[r2SCAN+D3] monoclinic BaNd2Ti3O10 (P2_1/m, #11) (remark: it relaxed far from the starting structure; of the electrons alone, at long wavelengths): refractive index n = 2.21, birefringence = 0.0852
[PBE0] ZnSe (remark: of the electrons alone, at long wavelengths): refractive index n = 2.45, birefringence = 0.000; vs experimental value: refractive index 2.41 (infrared)
[HSE06 hybrid DFT] copper metaborate CuB2O4 (remark: of the electrons alone, at long wavelengths): refractive index n = 1.77, birefringence = 0.0219; vs experimental value: refractive index 1.75 (at 589 nm), size of the birefringence 0.0031 (at 800 nm, 293 K, static birefringence at the 1.55 eV probe energy)
[r2SCANh] chloropyromorphite (Pb5(PO4)3Cl) (remark: of the electrons alone, at long wavelengths): refractive index n = 1.99, birefringence = 0.00189; vs experimental value: refractive index 2.058 (pyromorphite, at 589 nm), size of the birefringence 0.008 (pyromorphite, single crystal, at 589 nm)
[HSEsol] BaSO4 (Pnma) (remark: of the electrons alone, at long wavelengths): refractive index n = 1.65, birefringence = 0.0139; vs experimental value: refractive index 1.636 (barite, at 589 nm, single value), size of the birefringence 0.012 (barite, at 589 nm, approximate value)
[r2SCAN meta-GGA] orthorhombic Li2GeO3 (Cmc2_1, #36) (remark: of the electrons alone, at long wavelengths): refractive index n = 1.69, birefringence = 0.0352; vs experimental value: refractive index 1.73 (orthorhombic, at 589 nm, single value)
[DFT (PBE)] Li2MoO4 (R-3) (remark: of the electrons alone, at long wavelengths): refractive index n = 1.68, birefringence = 0.00616
[r2SCANh] hexagonal LiIO3 (P6_3, #173) (remark: of the electrons alone, at long wavelengths): refractive index n = 1.81, birefringence = 0.124; vs experimental value: refractive index 1.883 (hexagonal, at 633 nm), size of the birefringence 0.15 (α, single crystal, approximate, no - ne)
[HSE06 hybrid DFT] columbite CoNb2O6, r2SCAN-D4 optimized structure (remark: on the structure from r²SCAN+D4, of the electrons alone, at long wavelengths): refractive index n = 2.24, birefringence = 0.120
[B3LYP] brucite Mg(OH)2 (remark: of the electrons alone, at long wavelengths): refractive index n = 1.53, birefringence = 0.0131; vs experimental value: refractive index 1.56 (brucite, at 589.3 nm), size of the birefringence 0.021 (brucite, optically positive)
[r2SCAN+rVV10 with independent particles and HSE06's gap, at long wavelengths] fluorite-type SrCl2, structure relaxed with r2SCAN+rVV10: refractive index n = 1.69, birefringence = 0.000; vs experimental value: refractive index 1.65 (at 589 nm)
[DFT (PBE)] scheelite-type SrMoO4 (I41/a) (remark: of the electrons alone, at long wavelengths): refractive index n = 1.89, birefringence = 0.000630; vs experimental value: refractive index 1.94 (scheelite, single crystal)
[revPBE+D3] monoclinic Ca4PrO(BO3)3 (Cm, #8) (remark: of the electrons alone, at long wavelengths): refractive index n = 1.79, birefringence = 0.0404
[RPBE] Be3Al2Si6O18 beryl (remark: of the electrons alone, at long wavelengths): refractive index n = 1.59, birefringence = 0.00523; vs experimental value: refractive index 1.575 (beryl, single crystal, at 589 nm, mean index, emerald variety), size of the birefringence 0.006 (beryl, aquamarine and emerald)
[r2SCAN with independent particles and HSE06's gap, at long wavelengths] BIBO (BiB3O6), using the r²SCAN-relaxed structure: refractive index n = 1.80, birefringence = 0.116; vs experimental value: refractive index 1.9518 (at 589 nm, greatest principal value)
[r2SCAN with independent particles and HSE06's gap, at 589 nm] rock salt CsF, using the r²SCAN-relaxed structure: refractive index n = 1.53, birefringence = 0.000; vs experimental value: refractive index 1.478 (291 K)
[PBE0] corundum-type Mg4Ta2O9 (remark: of the electrons alone, at long wavelengths): refractive index n = 1.86, birefringence = 0.0203
[revPBE] triclinic Ag2Mo2O7 (remark: it relaxed far from the starting structure; of the electrons alone, at long wavelengths): refractive index n = 1.61, birefringence = 0.272
[r2SCAN+rVV10 with independent particles and r2SCAN+rVV10's gap, at 589 nm] KCl, structure relaxed with r2SCAN+rVV10: refractive index n = 1.60, birefringence = 0.000; vs experimental value: refractive index 1.49 (at 1064 nm)
[B3LYP] zinc blende BN (remark: of the electrons alone, at long wavelengths): refractive index n = 2.08, birefringence = 0.000; vs experimental value: refractive index 2.12 (cubic); BN (hexagonal layered (hBN), P63/mmc): size of the birefringence 0.9 (single crystal, at 250 nm, optically negative, imaging spectroscopic ellipsometry)
[r2SCAN with independent particles and HSE06's gap, at long wavelengths] celestine (SrSO4), using the r²SCAN-relaxed structure: refractive index n = 1.65, birefringence = 0.0197; vs experimental value: refractive index 1.62 (celestite, at 589 nm), size of the birefringence 0.009 (celestite, single crystal, at 589 nm)
[revPBE] monoclinic B4C (Cm, #8) (remark: of the electrons alone, at long wavelengths): refractive index n = 2.66, birefringence = 0.0441; vs experimental value: B4C (R-3m): refractive index 3.19 (at 18500 nm)
[PBEsol+U] jamesonite Pb4FeSb6S14, structure relaxed with r2SCAN+rVV10 (remark: on the structure from r²SCAN+rVV10, of the electrons alone, at long wavelengths): refractive index n = 3.58, birefringence = 0.446
[PBE0] DyFeO3 (Pnma) (remark: of the electrons alone, at long wavelengths): refractive index n = 2.22, birefringence = 0.0497; vs experimental value: size of the birefringence 0.034 (orthorhombic perovskite, at 633 nm)